First-principles data

With GGA-PBEsol, we obtain for Pb4SnSe5 (I4/mmm) a cell volume per atom of 28 A^3/atom.

Calculations on the (111) surface of Rb2PtI6 (Fm-3m) (12.9 Å film) with HSE06@PBE yield an E<sub>vac</sub> − E<sub>VBM</sub> of 6.1 eV.

With revPBE, we obtain for NiAl<sub>2</sub>O<sub>4</sub> (Fd-3m, #227) a net magnetic moment μ of 0.3 μB/atom.

With GGA-PBE, we obtain for Sc<sub>2</sub>GaN<sub>3</sub>(010) (Immm, #71) (film thickness 4.5 Å) an E<sub>surf</sub> of 0.8 J/m².

When bulk MoN (hexagonal, ordered, P63mc) is measured, the band gap is 0 eV (a metal, no gap). Calculations on the (11-20) surface of WC-type MoN (P-6m2) (7.2 Å film) with GGA-PBEsol yield a calculated electronic band gap of 0.0 eV.

Calculations on Ga substituting for Pb in PbSiGe<sub>2</sub> (R3m, #160) (x_Ga = 25%) with DFT-LDA yield a D(E) averaged from about 0.4 eV below to about 0.4 eV above E<sub>F</sub> of 0.145 states/eV per atom.

Calculations on FePtNi<sub>2</sub> (P-6m2, #187) with SevenNet-l3i5 (machine-learned potential) yield an incompressibility of 161 GPa.

With GGA-PBEsol, we obtain for ScN (I4/mmm, #139) (biaxially strained by -1% in the (001) plane) an a of 3.126 Å and a c of 4.499 Å.

Calculations on a (100) film of Zr2Zn (about 8 Å thick, with Au for the outermost Zn) with WC yield a work function Φ of 3.7 eV.

With GGA-PBEsol, we obtain for Bi substituting for Cd in Na2CdPb (F-43m) (1 in 8) a D(E) averaged from about 0.4 eV below to about 0.4 eV above E<sub>F</sub> of 0.279 states/eV per atom.

With PBE+D3(BJ), we obtain for SnMgO<sub>2</sub>(010) (P2<sub>1</sub>/m, #11) (film thickness 3.5 Å) an E<sub>vac</sub> − E<sub>CBM</sub> of 3.0 eV.

With rVV10, we obtain for Cr substituting for W (site 1 of 3) in W2Se3Te (Cm) (1 in 8) (remark: doubtful) an energy of substitution of 0.4 eV.

Calculations on a free-standing 2D crystal of SnPtS<sub>4</sub> with GGA-PBEsol yield an E<sub>vac</sub> − E<sub>CBM</sub> of 4.9 eV.

Calculations on ScZr<sub>3</sub>Si<sub>4</sub> (Imm2, #44) with rVV10 yield a D(E) averaged from about 0.2 eV below to about 0.2 eV above E<sub>F</sub> of 0.445 states/eV per atom.

With GGA-PBE, we obtain for FeB-type TiSi(100) (film thickness 9.8 Å) an E<sub>surf</sub> of 2.3 J/m².

Calculations on a free-standing 2D crystal of WMo<sub>3</sub>O<sub>12</sub> (Cm, #8) (layer count 1) with rev-vdW-DF2 yield an average nearest-neighbour interatomic distance of 1.780 Å, a vertical distance between the top and bottom atoms of 6.372 Å, an a of 3.835 Å and a unit-cell parameter b of 7.419 Å.

Experiment gives Al0.75Ga0.25N (alloy, wurtzite, P63mc) a band gap of 5.25 eV (film, 300 K, deep-UV photoluminescence). Calculations on a neutral N vacancy (site 1 of 4) in GaAl3N4 (Pm) (32-atom cell) with HSE06@PBE yield a calculated width of the largest electronic gap close to E<sub>F</sub> of 2.902 eV, a calculated highest occupied to lowest unoccupied eigenvalue gap of 0.804 eV, a total spin magnetic moment of the cell of 1 Bohr magnetons and a maximum spin magnetic moment on a single atom of 0.140 Bohr magnetons.

Calculations on antifluorite Mg<sub>2</sub>Si(110) (film thickness 6.7 Å) with RPBE (remark: doubtful) yield a work function Φ of 4.0 eV.

Calculations on the (001) surface of Zr3CN2 (I4/mmm) (13.8 Å film) with GGA-PBEsol yield a work function Φ of 2.5 eV.

With PBE+D3(BJ), we obtain for a sheet of SnCuO2 (P4mm) (1 layer) a work function Φ of 5.1 eV.

Calculations on V<sub>2</sub>CO (R-3m, #166) with GGA-PBEsol yield a minimum optical phonon frequency ω<sub>min</sub> at the Γ point (imaginary modes negative) of 222.2 cm^-1.

Calculations on CdZnO<sub>2</sub>(11-20) (R3m, #160) (film thickness 6.9 Å) with PBE+D3(BJ) yield an E<sub>vac</sub> − E<sub>VBM</sub> of 5.7 eV.

Calculations on a sheet of Bi2InSbTe3Se3 (Cm) (1 layer) with DFT-LDA (remark: doubtful) yield an E<sub>vac</sub> − E<sub>VBM</sub> of 5.6 eV.

Calculations on S substituting for As in InAl<sub>3</sub>AsPSb<sub>2</sub> (Pmm2, #25) (1/4 substitution) with PBE+D3 (remark: doubtful: it includes the strain energy of another functional's geometry) yield an energy of substitution of 0.2 eV.

As measured, bulk AlN (2H, P63mc) has a band gap of 6.2 eV (direct). With DFT-LDA, we obtain for wurtzite AlN(10-10) (film thickness 16.2 Å) a calculated E<sub>g</sub>^dir of 2.897 eV.

With GGA-PBEsol, we obtain for the (010) surface of IrPdGe2 (Pmc21) (18.6 Å film) a calculated electronic band gap of 0.0 eV.

With GGA-PBEsol, we obtain for LaCu<sub>2</sub>Sn<sub>2</sub>(100) (P4/nmm, #129) (film thickness 6.7 Å) (remark: doubtful) a D(E) averaged from about 0.2 eV below to about 0.2 eV above E<sub>F</sub> of 0.525 states/eV per atom.

With GGA-PBEsol, we obtain for the (10-11) surface of GeSb2Te4 (R-3m) (3.7 Å film) a work function Φ of 4.9 eV.

With GGA-PBEsol, we obtain for ThCl<sub>4</sub>(110) (I4<sub>1</sub>/amd, #141) (film thickness 11.9 Å) an E<sub>vac</sub> − E<sub>CBM</sub> of 4.4 eV.

Calculations on a neutral Zn vacancy (3-fold site) in Zn<sub>3</sub>GeO<sub>4</sub> (R3m, #160) (calculated in a cell of 32 atoms) with HSE06@PBE yield a calculated width of the largest electronic gap close to E<sub>F</sub> of 1.890 eV and a calculated highest occupied to lowest unoccupied eigenvalue gap of 1.890 eV.

With GGA-PBEsol, we obtain for tetragonal SiS<sub>2</sub>(110) (film thickness 13.3 Å) an average nearest-neighbour interatomic distance of 2.100 Å, a geometric slab thickness excluding atomic radii of 13.24 Å and a minimum interatomic distance of 1.947 Å.

Calculations on a neutral C vacancy (site 3 of 3) in Ta<sub>3</sub>Ti<sub>2</sub>C<sub>5</sub> (C2/m, #12) (calculated in a cell of 30 atoms) with GGA-PBEsol yield a D(E) averaged from about 0.4 eV below to about 0.4 eV above E<sub>F</sub> of 0.299 states/eV per atom.